Formula & Symmetry & Case & measured & Theory & Remark & Result \\
\hline
FeCl2 & R-3m & +0.75% biaxial strain in the (0001) plane & unstrained FeCl2 (R-3m): volume = 21.91 Å³/atom (diffraction) & rev-vdW-DF2 & - & volume 20.5 A^3/atom \\
Al2ScInN4 & P2/m & +1.6% uniaxial strain along [001] & - & r²SCAN & doubtful & effective mass of electrons 0.58 m₀ \\
LuKS$_2$ & R$\bar{3}$m & (10$\bar{1}$0) biaxial strain, ε$_∥$ = +3%, ε$_⊥$ = 0 & unstrained LuKS2 (R-3m): highest zone-centre phonon = 287 cm⁻¹ (single crystal, 300 K, Raman) & PBEsol & without LO-TO splitting & highest optical phonon frequency at Γ 267 cm-1 \\
Cr$_2$YRbO$_6$ & P4/mmm & alternating spin-up and spin-down (001) planes & - & PBE & - & ρ 5.567 g/cm3; mean distance to the closest neighbouring atom 2.055 angstrom \\
Al$_2$YLaO$_6$ & Imm2 & - & - & r2SCAN+D3(BJ) & doubtful & hole conductivity effective mass (directional harmonic mean) 1.067 m₀ \\
Ta2NbVO10 & Pm & -2.4% biaxial strain in the (001) plane, other dimensions held & - & PBE & - & hole conductivity effective mass (directional harmonic mean) 2.564 m₀; strain energy 19.37 meV/atom; average in-plane stress (tensile positive) -9.768 GPa \\
SnSi$_2$O$_6$ & C2 & +2.4% biaxial strain parallel to (100) & - & revPBE+D3(BJ) & - & effective mass of electrons 0.59 m₀ \\
BiSbO$_4$ & Cmmm & +0.8% axial strain in the [001] direction & unstrained BiSbO4 (C2/c): static permittivity = 19.3 (powder, microwave dielectric measurement) & PBE & - & ε$_s$ 24.1 \\
Ba$_2$SI$_2$ & Ibam & uniaxial [010] strain of +3%, laterally clamped & - & PET-MAD-S 1.6 (machine-learned potential) & - & strain energy 4.536 meV/atom; tension-positive uniaxial stress 1.040 GPa \\
SnSrF$_2$I$_2$ & - & isolated sheet, cell parameters taken from CaSnF$_2$I$_2$ & - & LDA & - & theoretical band gap 2.22 eV \\
SnSiS4 & P-4m2 & - & - & r2SCAN+rVV10 & - & bulk modulus 32 GPa \\
Ta$_2$O$_5$ & Cmmm & - & Ta2O5 (phase not stated): band gap = 4.2 eV (300 K) & GW (G₀W₀@PBE) & - & theoretical band gap 3.35 eV \\